{"compound": "strontium chromate(VI)", "space_group": "I4₁/a, tetragonal", "method": "PBEsol", "volume [Å³/atom]": 14, "expt.": "SrCrO4 (P21/c): volume 14.26 Å³/atom (diffraction)"}
{"compound": "Ba3Ca4", "space_group": "I4/mmm", "method": "r²SCAN", "volume [Å³/atom]": 52}